Compound  Symmetry  System  Functional  Bulk modulus B [GPa]  measured
cubic TiOS  #198  -  PET-OMAD-S (machine-learned potential)  151  -
hexagonal vanadium diboride  -  -  PBEsol  299  bulk modulus = 262 GPa (high-pressure X-ray diffraction)
ε-ZrH2  I4/mmm  at 15 GPa  PET-OMAD-S (machine-learned potential)  184  ZrH2 (I4/mmm) at ambient pressure: bulk modulus = 125 GPa
tetragonal CuWAl6  #123  -  SevenNet-l3i5 (machine-learned potential)  121  -
TiTaCo6  P-6m2  -  EAM (force field)  186  -
orthorhombic WMoIrAg  #25  -  PBEsol  281  -
trigonal BaAlGeH  #156  -  PBEsol  51  -
trigonal ScAlP2  #156  -  PET-MAD-S 1.6 (machine-learned potential)  72  -
tetragonal YAu2  #139  -  PET-OMAD-S (machine-learned potential)  107  -
wurtzite ZnS  P63mc  -3% biaxial strain in the (0001) plane  PBEsol  93  unstrained ZnS (P63mc): bulk modulus = 76.4 GPa (single crystal)
tetragonal TiWAl6  #123  -  r2SCAN  136  -
orthorhombic SnHfO4  #65  -  PBEsol  208  -
rhombohedral TiNb2B6  #166  -  PET-OMAD-S (machine-learned potential)  237  -
fluorite-type mercury difluoride  -  -  PBEsol  102  bulk modulus = 94.4 GPa (powder, high-pressure X-ray diffraction)
rock-salt BaS  Fm-3m  -  PBE  42  bulk modulus = 39.42 GPa (powder)
SrSn3Te4  Pm-3m  -  LDA  49  -
monoclinic B2PN  #8  -  PET-OMAD-S (machine-learned potential)  222  -
RhAl  P63/mmc  -  PBEsol  190  -
rhombohedral Al4P3Sb  #160  -  PBEsol  74  -
hcp yttrium  #194  under 2 GPa pressure  PBEsol  47  Y (P63/mmc) at ambient pressure: bulk modulus = 41.2 GPa (298 K)
zinc blende mercury(II) telluride  -  -  PBEsol  42  bulk modulus = 42.3 GPa
HfSiSe  P4/nmm  -  PET-OMAD-S (machine-learned potential)  115  -
trigonal AlB2N2P  #156  -  MACE-MPA-0 (machine-learned potential)  207  -
Ni3Pb2S2  R-3m  -  PET-OMAD-S (machine-learned potential)  66  -
Be  P63/mmc  -  r2SCAN  125  bulk modulus = 110 GPa (hcp, 298 K, annealed)
KYO2  R-3m  on the lattice of KLaO2  PET-OMAD-S (machine-learned potential)  45  -
HgZnTe2  P3m1  -  PET-OMAD-S (machine-learned potential)  43  -
rock-salt KBr  Fm-3m  -  PBE  14  bulk modulus = 15.2 GPa (295 K, average of room-temperature measurements in Landolt-Börnstein)
tetragonal NbGa3  #139  -  PBEsol  138  -
α-trimagnesium diantimonide  -  under 1 GPa pressure  PET-OMAD-S (machine-learned potential)  47  Mg3Sb2 (trigonal CaAl2Si2-type, P-3m1) at ambient pressure: bulk modulus = 38 GPa (300 K, equation of state fit to powder XRD)
tetragonal Hf2AlNbN4  #119  -  PBEsol  282  -
tetragonal In4P3Sb  #121  -  PBEsol  59  -